Simulation summary

hexagonal MoNbN$_{2}$ (P-6), uniaxial [11-20] strain of -1% by PBEsol => cell volume per atom 10.9 Å³ per atom
tetragonal perovskite strontium stannate by PBEsol => cell volume per atom 13.2 Å³ per atom [expt.: SrSnO3 (Pnma): volume = 13.07 Å³/atom (diffraction)]
trigonal ordered Sc$_{0.5}$Ga$_{0.5}$N (P3m1), +3% isotropic strain within the (11-20) plane by PBEsol => cell volume per atom 13.2 Å³ per atom
hexagonal sodium peroxide (P-62m) by PET-OMat-S (machine-learned potential) => cell volume per atom 12.8 Å³ per atom [expt.: volume = 12.40 Å³/atom (diffraction)]
monoclinic TaGaBa$_{4}$O$_{8}$ (C2/m), uniaxial [100] strain of +3.6% by MACE-MPA-0 (machine-learned potential) => cell volume per atom 16.6 Å³ per atom
orthorhombic Hf$_{2}$PbBaO$_{6}$ (Pmm2) by SevenNet-0 (machine-learned potential) => cell volume per atom 14.7 Å³ per atom
InS (P63mc) by r2SCAN+D3(BJ)-ATM => cell volume per atom 26.6 Å³ per atom [expt.: InS (Pnnm): volume = 23.29 Å³/atom (diffraction)]
trigonal lanthanum yttrium oxide (P-3m1) by LDA => cell volume per atom 14.2 Å³ per atom
rhombohedral Zn$_{2}$AuPd$_{4}$Zr (R-3m), external pressure of 10 GPa by PBE => cell volume per atom 15.2 Å³ per atom
ScInN2 (R-3m) by PET-OMAD-S (machine-learned potential) => cell volume per atom 11.8 Å³ per atom
cubic CuRuTaTi (F-43m), -1.6% isotropic strain within the (001) plane by PBE => cell volume per atom 15.2 Å³ per atom
rhombohedral Ti$_{7}$CN$_{6}$ (R-3m) by r2SCAN => cell volume per atom 9.6 Å³ per atom
trigonal AlGaScN$_{3}$ (P3m1) by LDA => cell volume per atom 9.4 Å³ per atom
monoclinic ordered Mg$_{0.4}$Zn$_{0.6}$O (Cm), +2.4% isotropic strain within the (001) plane by MACE-MPA-0 (machine-learned potential) => cell volume per atom 12.5 Å³ per atom
orthorhombic CoFeB (Amm2), uniaxial [100] strain of -3% by PET-OMat-S (machine-learned potential) => cell volume per atom 8.8 Å³ per atom
orthorhombic MoW$_{4}$V$_{3}$Zr$_{2}$ (Cmm2), uniaxial [010] strain of +3% by rev-vdW-DF2 => cell volume per atom 16.2 Å³ per atom